Computed values

Within DFT-PBEsol, SnSi5Ge6 [Cm, #8] is found to have a V/N of 22.5 A^3/atom. TiMo2NbO8 [Pmmm] was studied in DFT-PBE, where its V/N equals 11.3 A^3/atom. DyPtBi [F-43m] (-1.5% biaxial strain in the (001) plane) was studied in PET-OMat-S (machine-learned potential), where its V/N equals 25.1 A^3/atom. Within GFN1-xTB (tight binding), SnSi7C4Ge4 [P3m1, #156] (at 10 gigapascals) (remark: doubtful: the cells may differ in a second way, such as a distortion that only some of them made, so their differences needn't come from the stated change) is found to have a V/N of 15.0 A^3/atom. Eu2Co12Ni5 [R-3m, #166] was studied in PBE+U, where its V/N equals 13.0 A^3/atom. AuCu3O8 [Amm2, #38] (at 8 gigapascals) was studied in PBE+D3(BJ), where its V/N equals 9.8 A^3/atom. Within PET-OMAD-S (machine-learned potential), AuAgGa2 [Fm-3m] (at 3 GPa) is found to have a V/N of 16.3 A^3/atom. GeSi11 [Cm, #8] (-0.8% (001) biaxial strain) was studied in GFN1-xTB (tight binding), where its V/N equals 22.0 A^3/atom. Within DFT-PBEsol, Cu3PBi [Pmm2, #25] is found to have a V/N of 17.6 A^3/atom. PdAuSn2 [P-3m1, #164] was studied in DFT-PBEsol, where its V/N equals 21.2 A^3/atom. Zn7S6Se [Imm2, #44] (-1.5% (001) biaxial strain) was studied in DFT-r2SCAN, where its V/N equals 19.7 A^3/atom. beta-Si3N4 [P6_3/m, #176] (-1.2% (0001) biaxial strain) was studied in MACE-MPA-0+D3(BJ) (machine-learned potential), where its V/N equals 10.2 A^3/atom. Measurements on unstrained Si3N4 (P63/m) find a volume of 10.39 Å³/atom (150 K, diffraction). La2CoO4 [Cmce, #64] (Cmca starting structure) was studied in DFT-PBEsol, where its V/N equals 12.9 A^3/atom. Experiment gives it a volume of 13.50 Å³/atom (diffraction). Within rigid-ion Morse (force field), ZrSnO4 [P-4m2, #115] (remark: doubtful) is found to have a V/N of 10.9 A^3/atom. A15 Nb3Sn was studied in DFT-PBEsol, where its V/N equals 18.2 A^3/atom. Experiment gives it a volume of 18.42 Å³/atom (diffraction). Within vdW-DF-cx, wurtzite MgS [P6_3mc, #186] is found to have a V/N of 22.7 A^3/atom. Experimentally, MgS (Fm-3m) has a volume of 17.61 Å³/atom (diffraction). TiO2 [Pnma, #62] was studied in DFT-PBE, where its V/N equals 17.0 A^3/atom. In the lab, TiO2 (P42/mnm) shows a volume of 10.41 Å³/atom (diffraction). B2 LiHg (uniaxial [110] strain of +0.75%) was studied in DFT-PBEsol, where its V/N equals 17.6 A^3/atom. Experimentally, unstrained LiHg (Pm-3m) has a volume of 17.76 Å³/atom (diffraction). RbLiFeO2 [C2/m, #12] was studied in PBE+U, where its V/N equals 15.7 A^3/atom. Within DFT-PBEsol, YRh3C [Pm-3m, #221] (uniaxial [111] strain of +1.5%) is found to have a V/N of 14.1 A^3/atom. CdInS2Cl [P2/m, #10] was studied in DFT-r2SCAN, where its V/N equals 24.3 A^3/atom. Within PET-OMat-S (machine-learned potential), Ta5P6 [P6_3/mcm, #193] is found to have a V/N of 16.8 A^3/atom. Within EAM (force field), θ-Al2Cu [I4/mcm, #140] is found to have a V/N of 14.7 A^3/atom. As measured, it has a volume of 14.96 Å³/atom (diffraction). Within rigid-ion Morse (force field), tetragonal perovskite SrSnO3 is found to have a V/N of 13.4 A^3/atom. Experiment gives SrSnO3 (Pnma) a volume of 13.07 Å³/atom (diffraction).